Simulation summary

According to DFT (r2SCAN), MgIrPt$_2$ in No. 123 has a mean atomic volume of 14.9 Å³ per atom. At the DFT (r2SCAN) level, CuI in F-43m shows a mean atomic volume of 27.0 Å³ per atom. Experimentally, CuI (P63mc) has a volume of 28.51 Å³/atom (diffraction). According to DFT (r2SCAN), Pr2Rh3Ge in R-3m has a mean atomic volume of 18.7 Å³ per atom. At the r²SCAN+rVV10 level, LuAcSi in No. 139 shows a mean atomic volume of 28.8 Å³ per atom. At the DFT (LDA) level, V$_3$Cu$_{11}$Sb$_2$ in No. 99 shows a mean atomic volume of 12.4 Å³ per atom. At the DFT (PBE) level, PdCu$_3$ in No. 225 shows a mean atomic volume of 12.9 Å³ per atom. As measured, PdCu3 (P4/mmm) has a volume of 12.50 Å³/atom (diffraction). According to r²SCAN+rVV10, MgBeTe$_2$ in No. 122 has a mean atomic volume of 27.5 Å³ per atom. According to DFT (r2SCAN), SrLuY3Si4 in Pmmn has a mean atomic volume of 24.7 Å³ per atom. At the DFT (r2SCAN) level, Y$_2$Zr$_3$Pt$_3$ in No. 63 shows a mean atomic volume of 21.3 Å³ per atom. At the rev-vdW-DF2 level, Li$_3$O(OH) in No. 46 shows a mean atomic volume of 8.4 Å³ per atom. At the DFT (r2SCAN) level, LiVO$_2$(OH)$_2$ in No. 4 shows a mean atomic volume of 13.3 Å³ per atom. According to DFT (r2SCAN), TaWSi4 in Cmmm has a mean atomic volume of 13.9 Å³ per atom. At the r²SCAN+rVV10 level, AsTe$_3$ in No. 5 (spin polarisation off) shows a mean atomic volume of 30.4 Å³ per atom. At the DFT (r2SCAN) level, Ba3BiAlO3 in P21/m shows a mean atomic volume of 26.0 Å³ per atom. At the r²SCAN+rVV10 level, Cs$_3$Ag$_3$I$_2$Br$_4$ in No. 119 shows a mean atomic volume of 35.8 Å³ per atom. According to r²SCAN+rVV10, ZnMoO4 in P2/c has a mean atomic volume of 10.8 Å³ per atom. Measurements on ZnMoO4 (P-1) find a volume of 14.27 Å³/atom (diffraction).